formula  symmetry  experimental value  method  result
Ga2Te5  I4/m  -  r2SCAN meta-GGA  enthalpy of formation -0.30 eV per atom
Pt2V  Cmcm  Pt2V (Immm): volume = 14.39 Å³/atom (diffraction)  HSE06 hybrid DFT  mean atomic volume 14.5 Å³ per atom